Computed values

Formula; Symmetry; expt.; Theory; Result
rhombohedral Tl2BH4Br; R3m, rhombohedral; -; r2SCAN+rVV10; "ρ 5.69 g cm⁻³; cohesive energy (E_coh) 3.01 eV per atom"
Zr6TcSb2; P-62m; -; r2SCAN; "maximum local moment m_max 0.11 Bohr magnetons; μ_0M_s 0.03 T; absolute DOS spin polarization at EF 34 %"
SrZnGaP2; R-3m; -; r2SCAN, averaged at 300 K; mean hole effective mass mh* 0.266 m0
orthorhombic MgCaSi; Pnma, orthorhombic; band gap = 0.26 eV (photoemission); r2SCAN+rVV10; computed minimum vertical gap between the valence and conduction bands 0.15 eV